When Li3Sb (P63/mmc) at ambient pressure is measured, the volume is 19.88 Å³/atom (diffraction). According to PBEsol, hexagonal Li3Sb [P63/mmc] (at 3 GPa) has a volume per atom of 18 Å³ per atom. At the HSE06@PBE level, Ba₂MgCl₄I₂ [I4/mmm] (at a pressure of 2 GPa) shows a calculated E_gap of 4.5 eV. According to GFN1-xTB (tight binding), B₆N₅P [P-6m2] has a Hill-averaged shear modulus G_H of 54.50 GPa, a Young's modulus (Voigt–Reuss–Hill average) of 141.8 GPa, an elastic tensor component C11 of 663.1 GPa, an elastic tensor component C12 of 312.6 GPa, an elastic tensor component C13 of 5.29 GPa and an elastic tensor component C33 of 16.95 GPa. According to PBE, Li₂CdSiTe₄ [I-4] has a total (electronic + ionic) dielectric constant of 10. At the HSE06@PBE level, an atomically thin sheet of SnBiSbSe₄ shows a calculated smallest valence-to-conduction band gap at the same k-point of 1.016 eV. According to PBE, TaMnFe4 [P-6m2] has a density of states N(E) averaged over approximately E_F ± 0.4 eV of 1.010 states/eV per atom, a spin polarization around the Fermi energy of 2.42 % and a maximum site-projected spin moment of 3.260 μB. Experiment gives Li8GeO6 (P63cm) a = 5.501, c = 10.722 Å (diffraction). According to LDA, Li8GeO6 [P63cm] has a theoretical density of 2.820 g/cm^3, a mean nearest-neighbour distance of 1.852 Å, a unit cell dimension a of 5.386 Å, a lattice parameter c of 10.51 Å and an average distance from the Ge site to its 4 nearest neighbors of 1.754 Å. According to LDA, CaPbTe₂ [P4/mmm] (+0.8% equibiaxial strain in (001)) has a calculated E_gap of 0.9 eV. According to PBE, Nb₃VCN₃ [Pmm2] has a density of states N(E) averaged over approximately E_F ± 0.2 eV of 0.558 states/eV per atom. In experiments on GeTe (Fm-3m) at ambient pressure, the volume is 26.81 Å³/atom (diffraction). According to LDA, α-GeTe [R3m] (at a pressure of 3 GPa) has a volume per atom of 25 Å³ per atom. According to r2SCAN+rVV10, Ge2Bi2SeTe4 [Cm] has a volume per atom of 32 Å³ per atom. At the PET-MAD-S 1.6+D3(BJ) (machine-learned potential) level, Bi₄AsO₄Br [C2/m] (at a pressure of 0.5 GPa) shows a volume per atom of 19 Å³ per atom.